Computed values

Nb$_4$Rh$_{17}$Te$_4$ (space group Cm) / r2SCAN meta-GGA / atomic volume: 17.1 A^3/atom
Nb$_6$Ni$_8$Sn$_9$ (space group F$\bar{4}$3m) / r2SCAN meta-GGA / atomic volume: 18.6 A^3/atom
K$_2$GeP$_2$ (space group Ibam) / r2SCAN+rVV10 / atomic volume: 27.9 A^3/atom
HfS$_2$ (space group P6$_3$mc) / r2SCAN+D4 / atomic volume: 23.1 A^3/atom
Mg$_{16}$Se$_{13}$S$_3$ (space group P6$_3$/mmc) / r2SCAN meta-GGA / atomic volume: 20.0 A^3/atom
BaNi$_2$(AsO$_4$)$_2$ (space group R$\bar{3}$) / r2SCAN meta-GGA / atomic volume: 12.9 A^3/atom; vs experiment: volume 12.82 Å³/atom (diffraction)
W8Sb16O47S (space group P1) / r2SCANh / atomic volume: 14.5 A^3/atom
Fe$_2$PdCu (space group P4mm) / r2SCAN meta-GGA / atomic volume: 12.7 A^3/atom
HgAl2SiSe4S2 (space group P-4) / r2SCAN+rVV10 / atomic volume: 24.2 A^3/atom
Heusler Ru$_2$TaGa / r2SCANh / atomic volume: 14.4 A^3/atom
Cs$_2$MgHg$_2$S$_4$ (space group Ibam) / r2SCAN+rVV10 / atomic volume: 28.4 A^3/atom
ZrCo$_4$Cd (space group F$\bar{4}$3m) / r2SCAN meta-GGA / atomic volume: 13.8 A^3/atom
Ga$_3$AlP$_4$ (space group P$\bar{4}$3m) / r2SCAN meta-GGA / atomic volume: 20.3 A^3/atom
PbY8In7O24 (space group P-1) / r2SCANh / atomic volume: 13.1 A^3/atom
WSiO$_5$ (space group P4/n) / r2SCAN meta-GGA / atomic volume: 12.0 A^3/atom
SrSmCuS$_3$ (space group Pnma) / r2SCAN meta-GGA / atomic volume: 22.6 A^3/atom; vs experiment: volume 22.40 Å³/atom (298 K, diffraction)
Ni$_2$Pd$_3$Pt$_5$ (space group P4/mmm) / r2SCAN meta-GGA / atomic volume: 14.3 A^3/atom
Mg$_7$Cd$_8$SnSi$_{16}$P$_{32}$ (space group P2) / HSEsol / atomic volume: 20.7 A^3/atom
Ga15TiSn7IrO40 (space group P1) / r2SCANh / atomic volume: 11.9 A^3/atom
Li$_3$Ba$_3$Sm$_2$ScO$_9$ (space group Pnma) / r2SCAN+rVV10 / atomic volume: 13.5 A^3/atom
ScInO$_3$ (space group Ibca) / r2SCAN meta-GGA / atomic volume: 12.5 A^3/atom
W$_2$N$_3$ (space group P$\bar{3}$1m) / r2SCAN meta-GGA / atomic volume: 11.3 A^3/atom
Ba4Sr12LaAsS16 (space group I4/m) / r2SCAN+rVV10 / atomic volume: 28.7 A^3/atom
Cu$_2$MnN$_2$ (space group R$\bar{3}$m) / r2SCAN meta-GGA / atomic volume: 10.5 A^3/atom
ScTe$_2$ (space group Pa$\bar{3}$) / r2SCAN+rVV10 / atomic volume: 29.6 A^3/atom
Cs$_2$Li$_4$SrGe$_{16}$Si$_8$P$_{24}$ (space group P4/m) / r2SCAN+rVV10 / atomic volume: 22.7 A^3/atom
AgRhTe$_4$ (space group Cmcm) / r2SCAN+rVV10 / atomic volume: 26.0 A^3/atom
Sr$_2$Ag$_2$SeSF$_2$ (space group P4mm) / r2SCAN+rVV10 / atomic volume: 19.1 A^3/atom
Zn7SnGe8O24 (space group Pm) / r2SCANh / atomic volume: 9.4 A^3/atom
AcSCl (space group F$\bar{4}$3m) / r2SCAN+rVV10 / atomic volume: 28.9 A^3/atom
Zr (space group P63/mmc) / DFT (PBEsol) / atomic volume: 22.4 A^3/atom; vs experiment: Zr (Im-3m): volume 23.72 Å³/atom (diffraction)
Fe$_{14}$Pd$_{44}$BeSi (space group Pm) / r2SCAN meta-GGA / atomic volume: 14.3 A^3/atom